Computed values

formula	space group	case	method	atomic volume [Å³/atom]	observed
Co3FeB	Cmcm	-	PBE	9.9	-
potassium fluoride	Cmmm	no spin	r²SCAN+rVV10	20.4	KF (Fm-3m): volume = 19.11 Å³/atom (diffraction)